DFT results

orthorhombic HfZr2TiO8 (hafnium zirconium titanium oxide) (space group #21) (+3% biaxial strain in the (001) plane) was studied in r²SCAN, where its E_strain equals 13.87 meV per atom and its mean in-plane stress (negative in compression) equals 5.655 GPa.
orthorhombic SnSi3Ge4 (space group #25) was studied in r²SCAN, where its distance from Sn to its farthest first-shell neighbor equals 2.614 angstrom.
Within GGA-PBE, hexagonal Ta4VN5 (tantalum vanadium nitride) (space group #187) is found to have a density of states N(E) averaged over approximately E_F ± 0.2 eV of 0.065 states/eV per atom.
tetragonal HfZrTi2S8 (hafnium zirconium titanium sulfide) (space group #89) was studied in PBEsol+U, where its calculated smallest direct gap equals 0.319 eV.
Within GGA-PBEsol, monoclinic In3GaAsSb3 (space group #8) (-0.75% uniaxial strain along [100]) is found to have a volume of 31.3 A^3/atom.
monoclinic CoGe2NiSi4 (space group #6) was studied in GGA-PBEsol (remark: doubtful: it includes the strain energy of another functional's geometry), where its formation energy per atom equals -0.14 eV per atom.
A 2D sheet of MoS2 (molybdenum sulfide) (+1.2% biaxial strain in its plane) was studied in GFN1-xTB (tight binding), where its E_strain equals 2.993 meV per atom and its average in-plane stress (tensile positive) equals 1.254 N/m.
Within PET-OMat-S (machine-learned potential), trigonal In2GaNAs2 (space group #156) (remark: without LO-TO splitting) is found to have a maximum zone-center phonon frequency (no LO-TO splitting) of 529 1/cm.
trigonal NbMoSe3S (space group #156) (+1.5% biaxial strain in the (0001) plane) was studied in GFN1-xTB (tight binding), where its DOS at E_F equals 1.165 states/eV per atom, its E_strain equals 3.773 meV per atom and its mean in-plane stress (negative in compression) equals 2.045 GPa.
tetragonal Mn-Ir-Ga compound MnIrGa2 (space group #123) (+1% uniaxial strain along [100]) was studied in GGA-PBEsol, where its magnetization M equals 0.58 Bohr magnetons per atom.
Within r²SCAN, orthorhombic Ta2Nb4AsP5 (space group #44) (+2% uniaxial strain along [001]) is found to have an E_strain of 4.147 meV per atom and a uniaxial stress (+ tensile, − compressive) of 4.294 GPa.
Within r²SCAN, rhombohedral LiPF6 (space group #148) is found to have a m_e* of 0.78 m₀.
A sheet of Hf2Se3Te was studied in GGA-PBEsol, where its cell parameter a equals 3.744 angstrom, its b-axis length equals 6.496 angstrom, its mean distance to the closest neighbouring atom equals 2.682 angstrom, its distance between the outermost atomic planes equals 3.410 angstrom, its shortest center-to-vertex distance in the Se coordination polyhedron equals 2.635 angstrom and its distance from Se to its farthest first-shell neighbor equals 2.662 angstrom.
half-Heusler ScAuSn was studied in GGA-PBE, where its modulus of rigidity (Hill average) equals 44.25 GPa, its Young's modulus (Voigt–Reuss–Hill average) equals 114.1 GPa, its C11 equals 133.0 GPa, its C12 equals 69.00 GPa, its C44 equals 54.97 GPa and its Poisson's ratio ν_H in the Hill approximation equals 0.289.
Within MACE-MPA-0+D3(BJ) (machine-learned potential), trigonal Te (-1.2% uniaxial strain along [1-100]) (remark: doubtful: it relaxed to a cell whose proportions differ from the given one's by over 8%) is found to have an E_strain of 0.260 meV per atom and a uniaxial stress (+ tensile, − compressive) of -0.217 GPa.
Within MACE-MPA-0 (machine-learned potential), BiIn3O6 (space group R3) is found to have a C44 of 52.12 GPa, a Poisson's ratio ν_H in the Hill approximation of 0.330, a v_L (polycrystal) of 5.100 km s⁻¹, a speed of sound (shear waves, polycrystal) of 2.567 km s⁻¹ and a θ_D from the mean sound velocity of 354.9 K.
Within rigid-ion Morse (force field), rhombohedral ZnSiO3 (space group #155) (-3% uniaxial strain along [0001]) is found to have a volume of 8.8 A^3/atom. Experimentally, unstrained ZnSiO3 (C2/c) has a volume of 11.05 Å³/atom (diffraction).
A 2D sheet of ScTeCl (on the lattice of GaTeCl) was studied in r²SCAN, where its mean distance to the closest neighbouring atom equals 2.445 angstrom and its distance between the outermost atomic planes equals 6.484 angstrom.
orthorhombic Ca2BiTaO6 (calcium bismuth tantalum oxide) (space group #25) was studied in r2SCAN+rVV10 (remark: doubtful), where its hole effective mass (harmonic mean over directions) equals 1.206 m₀.
Pb3Zr2TiO9 (space group Amm2) (-4.5% biaxial strain in the (100) plane, other dimensions held) was studied in MACE-MPA-0 (machine-learned potential), where its E_strain equals 55.90 meV per atom and its mean in-plane stress (negative in compression) equals -15.43 GPa.
Within r²SCAN, Al2ScInN4 (space group P2/m) (+2.4% uniaxial strain along [001], other dimensions held) is found to have an E_strain of 8.356 meV per atom and a uniaxial stress (+ tensile, − compressive) of 11.15 GPa.
Within GGA-PBEsol, Sn6S5Se (space group P-3m1) is found to have a volume of 24.1 A^3/atom.
tetragonal perovskite SrHfO3 (-1.6% biaxial strain in the (001) plane) was studied in PET-MAD-S 1.6+D3(BJ) (machine-learned potential), where its volume equals 13.2 A^3/atom.
Within GGA-PBEsol, orthorhombic SnGe3SSe3 (space group #25) (at 4 GPa) is found to have a distance from Se to its farthest first-shell neighbor of 2.945 angstrom and a relative volume variation of -6.457 %.
cubic CuCl2 (copper chloride) (space group #225) was studied in PBE+D3(BJ), where its volume equals 18.9 A^3/atom. In the lab, CuCl2 (C2/m) shows a volume of 21.92 Å³/atom (diffraction).
rhombohedral AlB5N6 (space group #155) (+1.6% uniaxial strain along [11-20]) was studied in PBE+D3(BJ), where its average Poisson strain equals -0.259 %.
Within GGA-PBEsol, Ba2BiTaO6 (space group P4/mmm) is found to have a formation energy per atom of -2.45 eV per atom.
rhombohedral Nb-Ru compound NbRu (space group #166) was studied in SevenNet-l3i5 (machine-learned potential), where its ΔE relative to the CsCl-type structure equals 196.0 meV per atom.
Within GGA-PBE, Ba2SnTiO6 (space group Fm-3m) (at 3 GPa) is found to have a volume of 13.8 A^3/atom.
cubic CdZnAl4O8 (cadmium zinc aluminum oxide) (space group #216) (at 20 GPa) was studied in CHGNet 0.3.0 (machine-learned potential), where its volume equals 9.4 A^3/atom.
monoclinic W2Nb2Se7Te (space group #6) (+3% biaxial strain in the (001) plane) was studied in r2SCAN+D3(BJ), where its volume equals 22.9 A^3/atom.
Au2Ag (space group P63/mmc) was studied in WC, where its density of states N(E) averaged over approximately E_F ± 0.2 eV equals 0.250 states/eV per atom.